First-principles data

Q: What does r2SCAN+D3(BJ) give for CdI2-type magnesium diiodide (ε_biax = +2.4% in the (0001) plane)?
A: The hole mass (harmonic mean over directions) is 0.687 m_e, the energy relative to the unstrained cell is 6.902 meV/atom and the mean in-plane stress, positive in tension is 1.323 GPa.

Task: estimate the PBEsol+D3 result for MgCdIn4O8 (space group F-43m) (with the lattice vectors of MgCdGa4O8) (remark: doubtful).
Answer: hole mass (harmonic mean over directions) 5.629 m_e

Task: estimate the PBEsol result for InWAs3 (space group R-3c).
Answer: volume 21 Å³ per atom

Q: What does r2SCANh give for rutile titania (uniaxially strained by -2.4% along [001], zero transverse strain)?
A: The theoretical smallest direct gap is 3.079 eV.
In experiments on unstrained TiO2 (rutile, P42/mnm), the smallest direct gap is 3.2 eV.

Task: estimate the PET-OMat-S+D3(BJ) (machine-learned potential) result for CdSCl (space group P21/m) (remark: without LO-TO splitting).
Answer: highest zone-center phonon frequency 334 cm⁻¹

Q: What does PW91 give for MgZn3O4 (space group Cm)?
A: The theoretical smallest direct gap is 1.385 eV.
Experimentally, Mg0.25Zn0.75O (alloy, wurtzite, P63mc) has a band gap of 3.8 eV (film, 300 K, optical absorption).

Task: estimate the GW (G0W0@PBE) result for GaAlN2 (space group P3m1).
Answer: theoretical smallest direct gap 4.284 eV

Q: What does PBE give for MnP-type FeAs (space group Pnma) (+3% biaxial strain in the (001) plane) (remark: doubtful)?
A: The density of states within about 0.2 eV of the Fermi level is 0.333 states/eV per atom.